DFT results

## Co2Pd3Ni4(001) surface (C2/m, monoclinic), t_film = 5.5 Å
DFT-PBEsol results
specific surface energy: 2.29 J/m^2

## Hf2S (P-3m1, trigonal)
OFR2 results
calculated VBM–CBM gap: 0.00 eV

## Sc6SnPbS (P3m1)
MACE-MPA-0 (machine-learned potential) results
volume: 22.6 Å³/atom

## Ca2SnO4 (Imma, orthorhombic)
DFT-HSE06 results
calculated largest energy gap near the Fermi level: 3.773 eV
calculated energy of the lowest unoccupied state relative to the highest occupied state: 3.773 eV
experimental value: Ca2SnO4 (Pbam): band gap = 5.05 eV

## langasite-type Ba3Ga3Si2NbO14, H_O (site 1 of 3), 3.57% H substitution
DFT-HSE06 results
remark: doubtful: a missing or small moment may come from starting with too little spin, or none
calculated largest energy gap near the Fermi level: 5.047 eV
calculated energy of the lowest unoccupied state relative to the highest occupied state: 0.000 eV

## Ti2Ru3Sb2 (R3m, rhombohedral)
DFT-r2SCAN results
a-axis length: 4.375 Å
c-axis lattice parameter: 21.27 Å
density: 9.077 g/cm^3
mean nearest-neighbour (NN) spacing: 2.642 Å
minimum nearest-neighbour distance: 2.618 Å

## BaMgInGa3 (P3m1, trigonal)
DFT (LDA) results
remark: doubtful: it includes the strain energy of another functional's geometry
formation energy: -0.36 eV atom⁻¹

## TaPtSe2Te2 (P-3m1, trigonal), Bi_Se, 1 out of 8
optB88-vdW results
substitution energy E_sub: 0.70 eV

## NaAg2AsO4(100) surface (I-42m, tetragonal), t_film = 12.3 Å
HISS results
calculated VBM–CBM gap: 2.66 eV

## Li4Ca3Si2N6 (C2/m, monoclinic), Li_Ca× (8-fold site), periodic cell with 30 atoms
DFT-PBEsol results
remark: doubtful
cell spin magnetic moment: 0.343 μB
maximum atom-resolved spin moment: 0.026 μB

## Pt5GaAs (P4/mmm, tetragonal), Pt_As×, 28-atom cell, μi = μi(pure element)
r²SCAN+D3(BJ)-ATM results
defect formation enthalpy ΔHf: 2.10 eV

## L21 HfNi2Al(110) surface, t_film = 10.6 Å
DFT-r2SCAN results
remark: doubtful: it includes the strain energy of another functional's geometry
specific surface energy: 1.92 J/m^2

## MnS2O6F2 (P-3, trigonal)
rVV10 results
K0: 21 GPa

## V3Mo2Pd (P4/mmm), (101) surface, 8.7 Å film
SOGGA results
work function φ: 3.61 eV

## Cd4HgSeTe4 (I-4, tetragonal), As_Te, 1 out of 12
DFT-PBEsol results
substitution energy E_sub: 1.34 eV

## PtNiCu6(010) surface (C2/m, monoclinic), t_film = 3.6 Å
DFT-PBEsol results
remark: doubtful
density of states N(E) averaged over approximately EF ± 0.2 eV: 0.559 states/eV per atom

## CoZnSnO4 (Imma), neutral Zn vacancy, 28-atom cell
DFT-r2SCAN results
cell spin magnetic moment: 14 μB
maximum atom-resolved spin moment: 2.849 μB

## Li2YLuF8 (I-4, tetragonal)
WC results
K0: 86 GPa

## Rb2VCl3F (Immm), (100) surface, 6.3 Å film
r²SCAN+D3(BJ)-ATM results
remark: not the ground state
maximum atom-resolved spin moment: 2.342 μB

## SrRuO3 (Imma, orthorhombic)
OFR2 results
calculated VBM–CBM gap: 0.00 eV
experimental value: SrRuO3 (Pnma): band gap = 0 eV (a metal, no gap)

## hexagonal MnCoGe (P63/mmc), Al substituting for Ge, 1 in 12
DFT-r2SCAN results
density of states N(E) averaged over approximately EF ± 0.4 eV: 0.484 states/eV per atom
spin polarization around the Fermi energy: -7.28 %
cell spin magnetic moment: 51.46 μB
maximum atom-resolved spin moment: 3.650 μB

## LuAlO3 (Imma, orthorhombic), V_O× (3-fold site), 40-atom cell, μi = μi(pure element)
WC results
remark: doubtful: it includes the strain energy of another functional's geometry
defect formation enthalpy ΔHf: 6.86 eV

## Y2Ag2SeSTe2 (Cm, monoclinic)
r²SCAN+D3(BJ) results
volume: 26.0 Å³/atom

## Ta4W4Mo3 (C2/m, monoclinic)
DFT-HSE06 results
density of states N(E) averaged over approximately EF ± 0.4 eV: 0.446 states/eV per atom

## Mg4Pd9AuP4 (Cm), close pair
PET-MAD-S 1.6 (machine-learned potential) results
binding energy Eb of the defect pair (negative for attraction): 0.682 eV

## Ti2Ru4PtAl3 (Cm), Ga substituting for Al (next to 3 Al, 8 Ru and 3 Ti), 1 in 9
mBEEF results
density of states N(E) averaged over approximately EF ± 0.4 eV: 0.344 states/eV per atom

## BaTiO3 (C2221, orthorhombic), Br_O (site 5 of 5), 1 out of 18
PBEsol+DMFT results
remark: doubtful: the result may have an error that comes from the set-up or the analysis
highest long-lived on-site d-electron moment in the paramagnetic (PM) phase: 0.096 μB
highest instantaneous on-site magnetic moment of the d electrons: 1.153 μB

## AlGeO3(11-20) surface (P-31m, trigonal), t_film = 9.7 Å
r²SCAN+D3(BJ)-ATM results
ionization potential: 7.77 eV

## TiFe3C (Pm-3m), W substituting for Ti, 1 in 8
DFT-PBEsol results
density of states N(E) averaged over approximately EF ± 0.4 eV: 0.623 states/eV per atom

## Ir2BiO6 (P-31m)
DFT-r2SCAN results
remark: not the ground state
magnetization M: 0.26 μ_B/atom

## Mg2NiAg (P4/mmm), (110) surface, 10.8 Å film
DFT-HSE06 results
work function φ: 3.92 eV

## Ti2RuAu(110) surface (P4/mmm, tetragonal), t_film = 4.3 Å
PET-OMat-S (machine-learned potential) results
specific surface energy: 1.58 J/m^2